| formula | space group | system | expt. | method | remark | result |
|---|---|---|---|---|---|---|
| antifluorite K2S | - | on the r2SCAN+rVV10 structure | - | r²SCAN+rVV10 with independent particles and HSE06's gap, where absorption reaches 1 per μm | by direct transitions alone, 0.21 eV above the indirect gap | theoretical optical gap 3.57 eV |
| Hf2SnC MAX phase | P63/mmc | - | bulk modulus 169 GPa (211 MAX phase, hexagonal, powder, 300 K, high-pressure energy-dispersive XRD in DAC) | DFT (r2SCAN) | - | incompressibility 147 GPa |